DFT results

GaAl2P3 [P3m1]
functional: LDA
volume: 19.9 Å³ per atom

chalcopyrite MgSiN2 (110), film thickness 8.1 Å
functional: HSE06@PBE
calculated band gap: 3.84 eV
measured: bulk MgSiN2 (wurtzite-type superstructure, orthorhombic, Pna21): band gap 5.6 eV (powder, X-ray absorption and emission spectroscopy)